First-principles data

Within DFT-LDA, Ni2FeCa4C5 (C2/m) (remark: not the ground state) is found to have a density of states within about 0.4 eV of the Fermi energy of 0.459 states/eV per atom, a spin polarisation of the electronic states near the Fermi level of -49.96 % and a maximum atom-resolved spin moment of 1.919 μB.
La8P3NS3 (R-3m) (ε_biax = +2% in the (10-10) plane) was studied in optB88-vdW, where its density of states within about 0.4 eV of the Fermi energy equals 0.619 states/eV per atom.
PtNi (P2/m) (uniaxial ε_[001] = +3%, ε⊥ = 0) was studied in HSE06 hybrid DFT, where its density of states within about 0.4 eV of the Fermi energy equals 0.349 states/eV per atom, its spin polarisation of the electronic states near the Fermi level equals -23.26 % and its maximum atom-resolved spin moment equals 1.315 μB. Measurements on unstrained Ni0.5Pt0.5 (alloy, Fm-3m) find an ordered moment of 0.28 μB (for Ni, magnetic diffuse neutron scattering).
Within DFT (PBEsol), Ge3Sn8C (P3m1) (ε_biax = +3% in the (0001) plane) is found to have a density of states within about 0.4 eV of the Fermi energy of 0.197 states/eV per atom, a strain energy Es of 14.26 meV/atom and a mean in-plane normal stress in the tension-positive convention of 2.641 GPa.
MnZnSnAgSe4 (C2) (moments aligned in the same direction) was studied in DFT (PBEsol), where its density of states within about 0.4 eV of the Fermi energy equals 0.210 states/eV per atom, its spin polarisation of the electronic states near the Fermi level equals -15.86 % and its maximum atom-resolved spin moment equals 3.811 μB.
Within MVS, Y3P2Bi (P-3m1) (at 1 GPa) is found to have a density of states within about 0.4 eV of the Fermi energy of 0.193 states/eV per atom.
Within WC, Pb4Fe3O8Cl (P4/mmm) (at 6 GPa) is found to have a density of states within about 0.4 eV of the Fermi energy of 0.399 states/eV per atom, a spin polarisation of the electronic states near the Fermi level of -48.67 % and a maximum atom-resolved spin moment of 3.712 μB. In the lab, Pb4Fe3O8Cl (P4/mmm) at ambient pressure shows an ordered moment of 3.94 μB (for Fe, 10 K, neutron powder diffraction).
Within DFT (PBEsol), Ag12NiIn3 (P4/mmm) (-1.2% uniaxial strain along [001]) is found to have a density of states within about 0.4 eV of the Fermi energy of 0.359 states/eV per atom, a strain energy Es of 0.277 meV/atom and a uniaxial tensile stress (negative in compression) of -0.456 GPa.
Within DFT (PBEsol), MnCo7 (P4/mmm) is found to have a density of states within about 0.4 eV of the Fermi energy of 1.459 states/eV per atom, a spin polarisation of the electronic states near the Fermi level of -24.30 %, a maximum zone-centre vibrational frequency of the computational cell of 278.1 cm^-1 and a maximum atom-resolved spin moment of 2.399 μB.
CrTiHf2N4 (Imma) (Imma chemical order, 62% hetero-pairs) was studied in r2SCAN meta-GGA, where its density of states within about 0.4 eV of the Fermi energy equals 0.438 states/eV per atom, its spin polarisation of the electronic states near the Fermi level equals 6.05 %, its maximum atom-resolved spin moment equals 2.412 μB and its relative energy E_rel (reference: Cmmm ordering) equals 11.33 meV/atom.
Sn2TaZrTe8 (P2/m) was studied in MS-B86bl, where its density of states within about 0.4 eV of the Fermi energy equals 0.447 states/eV per atom.
Within HSE06 hybrid DFT, RuIrNi4Al2C (P4/mmm) is found to have a density of states within about 0.4 eV of the Fermi energy of 0.311 states/eV per atom.